Calculated properties

formula; space group; system; measured; method; volume per atom [Å3/atom]
ScIn3Se4Te2; #8; -; -; rVV10; 30.3
AgInSTe; #24; -; -; PBEsol; 28.0
Li2Al2S3Se; #5; -; -; r2SCAN; 20.6
Si; Ia-3; -0.8% biaxial strain in the (001) plane; unstrained Si (Ia-3): volume = 18.26 Å³/atom (diffraction); Stillinger-Weber (force field); 17.7
La3In2Ga; #164; -; -; HSE06; 29.6
Hg2MgSeTe2; #8; -; -; LDA; 31.5
rock salt SrO; -; uniaxially strained by +2.25% along [001]; unstrained SrO (Fm-3m): volume = 14.99 Å³/atom (diffraction); rigid-ion Morse (force field); 17.3
Lu2B2O4SeS; #8; -; -; optB88-vdW; 18.0
RhPdCuAl; #216; -; -; WC; 13.2
Mo3SSe4Te; #8; under biaxial strain of -2.4% in the (100) plane; -; PET-OMat-S+D3(BJ) (machine-learned potential); 19.7
GaN; -; uniaxially strained by +1.2% along [1-100]; unstrained GaN (P63mc): volume = 11.52 Å³/atom (diffraction); PBEsol; 11.4
SbRh3; #221; under biaxial strain of -2.4% in the (001) plane; -; SCAN; 14.6
Sc3FeO; #221; -; -; r2SCAN; 16.5
PtZnAgSb; #216; -; -; vdW-DF3-opt2; 18.0
A15 Fe; #223; -; Fe (Im-3m): volume = 11.78 Å³/atom (298 K, diffraction); r2SCAN; 12.0
Y3Mg2Al; #123; -; -; rev-vdW-DF2; 26.0